First-principles data

[r²SCAN] Nb1 O5 Ta1 in Cm: lattice constant a = 8.370 Å, lattice constant b = 6.813 Å, lattice constant c = 5.459 Å, density = 4.852 g/cm³, mean distance to the nearest neighbour = 1.861 Å, β of the conventional cell = 128.9 °
[MACE-MPA-0 (machine-learned potential)] LaFeTi2O6 in I-42m: volume = 11.7 Å³/atom
[PBEsol] Hf5Al2C3 in R-3m: density of states within about 0.2 eV of the Fermi level = 0.268 states/eV per atom
[PBE] Ge1 O1, ultrathin sheet: electron affinity = 3.20 eV
[MACE-MPA-0+D3(BJ) (machine-learned potential)] Hg1 O6 Y2 Zr1 in P2_1/c: formation energy = -2.96 eV/atom
[PBE] rocksalt CsCl in Fm-3m, 1 GPa: volume = 42.0 Å³/atom [expt.: CsCl (Fm-3m) at ambient pressure: volume 43.24 Å³/atom (diffraction)]
[LDA] RbAgO in P4/nmm: volume = 22.0 Å³/atom [expt.: RbAgO (I-4m2): volume 24.55 Å³/atom (diffraction)]
[PBE+D3(BJ)] Ga1 In1 S1 Se1 in P-6m2: hole mass (harmonic mean over directions) = 0.384 m_e, shear modulus (Hill average) = 16.94 GPa, Young's modulus (Hill average) = 42.93 GPa, elastic constant C11 = 80.90 GPa, elastic constant C12 = 24.60 GPa
[LDA] Co3 Cu3 Ni2 in Pmm2: density of states within about 0.2 eV of the Fermi level = 1.198 states/eV per atom, spin polarisation near the Fermi level = -67.22 %, largest spin moment on one atom = 1.530 μB
[HSE06] Br6 Cd1 Cs2 Pb1 in Fm-3m, ε_biax = +2% in the (001) plane: calculated band gap = 2.58 eV
[PBEsol] As1 In3 N2 in Imm2: lattice constant a = 3.735 Å, lattice constant b = 11.37 Å, lattice constant c = 5.350 Å, density = 6.543 g/cm³, mean distance to the nearest neighbour = 2.240 Å, shortest distance from As to its first shell of neighbours = 2.579 Å
[LDA] Ga1 In1 N8 Y6 in C2/m, uniaxial [010] strain of +1.6%: electron effective mass = 0.31 m_e
[PBE+U] Nb1 O6 Se1 V1 in Ima2: volume = 14.4 Å³/atom
[PBEsol] La3 P5 Sc2 in C2/m, 6 GPa: lattice constant a = 13.01 Å, lattice constant b = 3.949 Å, lattice constant c = 9.689 Å, density = 5.060 g/cm³, mean distance to the nearest neighbour = 2.721 Å, mean distance from the P site to its 6 nearest neighbours = 2.795 Å
[AM05] L12-ordered Cu3Au, using the Co3Au cell parameters: bulk modulus = 224 GPa [expt.: unstrained Cu3Au (Pm-3m): bulk modulus 152 GPa]
[PBE] BaPb2Ti3O9 in Cmmm (remark: doubtful): electron effective mass = 0.67 m_e
[LAK] ZnS, sheet: ionization potential = 6.30 eV
[PBEsol] Si1 Zr1 in Cmcm: volume = 20.1 Å³/atom [expt.: volume 17.49 Å³/atom (diffraction)]
[PBEsol] GaAl2Sb3 in Imm2: hole mass (harmonic mean over directions) = 0.127 m_e
[GW (G0W0@PBE)] Ga2 S2 Te1 in I4_1md, 4 GPa: calculated band gap = 2.58 eV
[GLLB-SC] Mg3ZnS3Se in Pmm2, -3% biaxial strain in the (001) plane, other dimensions held: electron effective mass = 0.28 m_e
[PBEsol] β-Si3N4, +3% uniaxial deformation along [0001], cell otherwise fixed: mean distance to the nearest neighbour = 1.745 Å, shortest distance from Si to its first shell of neighbours = 1.741 Å, longest distance from Si to its first shell of neighbours = 1.767 Å
[LDA] 1T'-TaTe2, ε_biax = +1.6% in the (001) plane: density of states within about 0.2 eV of the Fermi level = 0.398 states/eV per atom
[PET-OMAD-S (machine-learned potential)] gamma-TiH in P4_2/mmc, ε_biax = -1.5% in the (001) plane: energy relative to the unstrained cell = 1.389 meV/atom, mean in-plane stress, positive in tension = -1.624 GPa
[PET-OMAD-S (machine-learned potential)] Al2 As1 Ga1 Sb2 in P3m1, (10-10)-plane biaxial strain: +3%, cell clamped out of plane: lowest optical phonon at the zone centre (negative if imaginary) = 46.50 cm⁻¹
[vdW-DF-cx] wurtzite-derived MgGeN2: hole mass (harmonic mean over directions) = 0.557 m_e
[MACE-MPA-0 (machine-learned potential)] Mg2CdZnO4 in P4/mmm (remark: without LO-TO splitting): highest zone-center phonon = 535 cm-1
[PBE] Co3 Fe4 Ni1 in I4/mmm, ε_biax = -2.4% in the (100) plane: volume = 11.2 Å³/atom
[SevenNet-l3i5 (machine-learned potential)] L12-ordered CoNi3: longitudinal speed of sound in a polycrystal = 6.474 km/s, transverse speed of sound in a polycrystal = 3.386 km/s, elastic Debye temperature = 509.5 K
[PBE+D3(BJ)] Mo1 S2 Se2 Sn1 in P3m1: formation energy = -0.41 eV/atom
[SevenNet-0 (machine-learned potential)] KSbCuO3 in Imm2: lowest optical phonon at the zone centre (negative if imaginary) = -316.7 cm⁻¹
[r²SCAN] Au1 Te2 Y1 in R3m: calculated band gap = 0.00 eV